Simulation summary

Formula, Space group, System, Functional, Remark, Volume per atom [Å³/atom], measured
LaCuAuGe2, I-4m2, -, vdW-DF-cx, -, 19.4, -
Ba3O9Ti2Zr, No. 25, at 1.5 GPa, PBEsol, -, 13.3, -
CFe2, No. 140, at 4 GPa, PBEsol, -, 8.3, -
B2 PtTi, -, -, GAM, -, 16.1, volume = 16.26 Å³/atom (diffraction)
AuInTeSe, P4mm, -, SevenNet-l3i5 (machine-learned potential), -, 25.5, -
Al2GaN4Sc, No. 119, -, r2SCANh, -, 9.4, -
AuCuI6Tl2, No. 139, -, HSE06, -, 39.2, -
Fe3N2, R-3c, spins parallel, LDA, doubtful, 8.2, -